Crystal; Space group; System; Method; Remark; Result; measured
cubic ScAu; Pm-3m; (221) face; DFT-r2SCAN; -; vacuum work function 3.4 eV; -
tau-MnAl; P4/mmm; -; DFT-r2SCAN; -; "median-to-maximum ratio of the plasma frequencies along the three principal axes 0.60; solar absorptance of a flat surface 44 %; visible light transmittance of a film 10 nm thick 28 %; localized surface plasmon resonance quality factor −ε1/ε2 at 250 nm 0.00; reflectance (250 nm) 44 %; difference in %R between polarizations (λ = 250 nm) 2 points"; -
trigonal LiSn2Te3; P-3m1; -; r²SCAN+rVV10; -; "density ρ 6.05 g/cm³; energy relative to competing phases 15 meV/atom; crystal binding energy relative to isolated atoms 3.15 eV per atom; DOS at the Fermi level 0.42 per eV per atom"; -
monoclinic Mg2Sn2AsP3; C2; -; DFT-r2SCAN; -; "shear modulus 28 GPa; Young's modulus 73 GPa"; -
orthorhombic Sr2ZnGeSi2; Pmm2; -; r²SCAN+rVV10, harmonic; -; "r2SCAN-calculated lowest optical vibrational frequency at Γ (minus sign for imaginary modes) 80 1/cm; highest q = 0 phonon frequency from the analytic part of the r2SCAN dynamical matrix 391 1/cm; softest cell-doubling zone-boundary phonon in r2SCAN (imaginary frequencies given as negative) 59 1/cm; most negative vibrational frequency with the r2SCAN meta-GGA (0 if all frequencies are real) 0 1/cm; highest phonon frequency calculated with r2SCAN 391 1/cm; r²SCAN mean phonon frequency 170 1/cm"; -
orthorhombic Dy3Pt5Ga6; Pmmn; -; DFT-r2SCAN; 4f moments left out; total magnetic moment per atom 0.0 μB/atom; -
monoclinic Al5P3Se3; Cm; -; DFT-HSE06; -; E_form -0.8 eV per atom; -
tetragonal Tc5Si3; I4/mcm; (100) face; DFT-r2SCAN; -; surface energy γ 2.3 J m⁻²; -
D019 Fe3Ga; -; -; r²SCAN+DMFT at 600 K with a fixed double counting, paramagnetic, with an assumed rate for phonons; -; dc resistivity ρ at T = 600 K (DMFT) 107 uOhm cm; -
AlB2-type YB2; -; -; DFT-r2SCAN; -; average volume per atom 12 Å³ per atom; volume = 11.98 Å³/atom (diffraction)
olivine-type Mg2SnS4; -; -; DFT-r2SCAN; -; bulk modulus K 55 GPa; -
hexagonal Nd3MnBi5; P6_3/mcm; -; DFT-PBEsol; -; "shear modulus 21 GPa; Young's modulus 57 GPa"; -